Simulation summary

Compound	Space group	System	expt.	Functional	Remark	VBM depth below vacuum [eV]
CaCuP(11-20) surface	P63/mmc	d_slab = 8.0 Å	-	r2SCAN	-	3.68
cubic Na2S(110) surface	-	d_slab = 9.3 Å	-	revPBE+D3	-	4.44
Ag2CO3(001) surface	P21/m	d_slab = 4.9 Å	-	r2SCAN	-	5.91
W2MoS3Se3	-	two-dimensional structure	-	PBEsol	doubtful	5.36
Ga4AsSb3(010) surface	Cm	d_slab = 6.4 Å	-	PBEsol	-	4.66
GeSi2N4(010) surface	P21/m	d_slab = 4.4 Å	-	LDA	-	6.16
In4AlP5	Imm2	(100) surface, 4.1 Å film	-	PBE+D3	-	5.48
w-BN	P63mc	(11-20) surface, 5.1 Å film	-	PBEsol	-	6.62
Ge2Si3(100) surface	C2/m	9.8-Å-thick slab passivated with hydrogen	-	PBE0@PBE	-	5.02
BiMoN3	P4mm	two-dimensional structure, 1 layer thick	-	rev-vdW-DF2	doubtful	8.38
Pb4S2SeTe	R3m	(11-20) surface, 4.4 Å film	-	PBE	-	4.83
zinc-blende AlAs	F-43m	(110) surface, 22.3 Å film	AlAs (F-43m): ionisation energy 6 eV	PBE+D4	-	5.38
rocksalt RbBr(110) surface	-	d_slab = 7.4 Å	-	r2SCAN	-	5.55
Sr2InPO6(110) surface	Fm-3m	d_slab = 5.4 Å	-	PBEsol	-	4.70
SnSi3(11-20) surface	R3m	12.2-Å-thick slab passivated with hydrogen	-	r2SCAN	-	4.68
wurtzite AlN	P63mc	(10-10) surface, 5.4 Å film	AlN (P63mc): ionisation energy 9.5 eV (air-exposed epitaxial film, unchanged after sputter and anneal, synchrotron ARUPS)	PBE+D3(BJ)	-	5.64
Zn3S2Se	Imm2	(100) surface, 5.7 Å film	-	PBEsol	-	5.91
baddeleyite-type TaNO(010) surface	-	d_slab = 5.1 Å	-	WC	-	3.34
antimonselite (Sb2Se3)	-	two-dimensional structure, thickness of 2 layers	Sb2Se3 (orthorhombic, Pbnm setting, Pnma): ionisation energy 5.13 eV ((100) face, XPS valence band edge and secondary electron cut-off)	HSE06@PBE	-	5.32
GaInO3(11-20) surface	R3c	d_slab = 5.3 Å	-	WC	-	6.71
hexagonal-diamond Ge	P63/mmc	(11-20) surface, 10.0 Å film, hydrogen-capped	-	PW91	-	4.52
Al2NP	R3m	(11-20) surface, 7.0 Å film	-	PBE	-	5.29
β-Si3N4(0001) surface	P63/m	d_slab = 7.3 Å	-	AM05	-	5.64
Sb2SeTe2	R3m	two-dimensional structure, 1 layer thick	-	PBE+D3	doubtful	5.23